Simulation summary

crystal; symmetry; case; functional; remark; result; lab value
Bi1 Sb1 Se3; -; nanosheet; HSE06@PBE; -; computed band-gap energy 1.12 eV; -
tetragonal CoNiAl2 intermetallic; P4/mmm; +3% (001) biaxial strain; PET-OMat-S (machine-learned potential); -; volume per atom 12.1 Å^3/atom; -
Zr2SnHfO8; I-42m; -; r²SCAN; -; volume per atom 11.3 Å^3/atom; -
rhombohedral cadmium manganese sulfide (CdMnS2); R3m; -; r²SCAN; not the ground state; largest on-site spin moment 4.309 Bohr magnetons; -
monoclinic ordered GeS0.25Se0.25Te0.5; Pm; ordered Pm structure with 17% unlike-atom pairs; DFT-LDA; -; volume per atom 22.7 Å^3/atom; -
tetragonal manganese tin oxide (Mn3SnO); P-4m2; -; LAK; doubtful: it includes the strain energy of another functional's geometry; heat of formation -0.61 eV/atom; -
tetragonal FeBr2 (iron(II) bromide); P42/mnm; -; AM05; not the ground state; magnetization M 1.33 μ_B/atom; FeBr2 (P-3m1): saturation moment per atom 1.416 μB (in a saturating field, 4.2 K, magnetization above the metamagnetic transition at 3.15 T)
hexagonal NbMnFe4 intermetallic; P-6m2; +1% (0001) biaxial strain; GGA-PBE; -; "a 4.803 angstrom; unit-cell edge length c 7.747 angstrom; ρ 7.967 g/cc; average nearest-neighbor distance ⟨d_NN⟩ 2.500 angstrom; minimum first-shell coordination distance d_min of Mn 2.786 angstrom; maximum distance from Mn to its first-shell neighbors 2.925 angstrom"; -
rhombohedral rubidium germanium iodide; -; -; GGA-PBEsol; doubtful: the gap is so narrow that the bands may be inverted; reciprocal of the direction-averaged inverse hole effective mass 0.031 m_0; -
rhombohedral scandium telluride (Sc4Te3); R-3m; -; PET-OMat-S (machine-learned potential); without LO-TO splitting; highest Γ-point phonon frequency 218 1/cm; -
macedonite (lead titanate); -; -0.8% axial strain in the [110] direction; PET-OMat-S+D3(BJ) (machine-learned potential); -; frequency of the lowest Γ-point optical mode (negative values denote imaginary frequencies) 97.43 1/cm; -
alpha-NbPd3; -; -; GGA-PBEsol; -; volume per atom 15.0 Å^3/atom; volume 15.01 Å³/atom (diffraction)
trigonal B1 In1 N2; P3m1; -; PET-OMat-S (machine-learned potential); -; "elastic stiffness coefficient c11 -88.40 GPa; elastic stiffness coefficient c12 413.5 GPa; elastic stiffness coefficient c13 101.7 GPa; elastic stiffness coefficient c33 492.8 GPa; elastic stiffness coefficient c44 42.72 GPa"; -
trigonal Mo2IrCo intermetallic; P3m1; -; GGA-PBEsol; -; volume per atom 13.9 Å^3/atom; -
CuCoS2; R-3m; -; r²SCAN; doubtful: it includes the strain energy of another functional's geometry; heat of formation -0.40 eV/atom; -
Zn2SeTe; R3m; -1% biaxial strain in the (0001) plane; PET-MAD-S 1.6 (machine-learned potential); -; volume per atom 25.2 Å^3/atom; -
zinc-blende Si0.5Ge0.5; -; -1% (001) biaxial strain; DFT-LDA; without LO-TO splitting; highest Γ-point phonon frequency 418 1/cm; Si0.5Ge0.5 (diamond-type random alloy, Fd-3m): highest zone-centre phonon 490 cm⁻¹ (film, 300 K, Raman scattering)
orthorhombic hafnium zirconium nitride (HfZr2N3); Immm; -1% (100) biaxial strain; r²SCAN; -; "a 3.249 angstrom; unit-cell parameter b 4.517 angstrom; unit-cell edge length c 9.604 angstrom; ρ 9.494 g/cc; average nearest-neighbor distance ⟨d_NN⟩ 2.251 angstrom; minimum first-shell coordination distance d_min of N 2.243 angstrom"; -
lanthanum hafnate pyrochlore; -; -; GGA-PBEsol; -; volume per atom 14.0 Å^3/atom; -
orthorhombic rubidium iron gallium fluoride (RbFeGaF6); Imma; -; PBE+U; -; heat of formation -2.91 eV/atom; -
As3 Ge2 P3 Si4; -; nanosheet; HSE06@PBE; doubtful; ionization energy 5.86 eV; -
chalcopyrite copper aluminum disulfide; -; +2% [001] uniaxial strain, lateral dimensions fixed; GLLB-SC; -; computed band-gap energy 3.52 eV; unstrained CuAlS2 (chalcopyrite, I-42d): band gap 3.5 eV
Ag5Cl3I2; Immm; -; GGA-PBEsol; -; maximum distance from Cl to its first-shell neighbors 2.859 angstrom; -
orthorhombic ordered W0.5Mo0.5O3; Amm2; -2% (001) biaxial strain; GGA-PBEsol; -; "strain energy per atom 9.967 meV/atom; mean biaxial stress (tension positive) -5.700 GPa"; -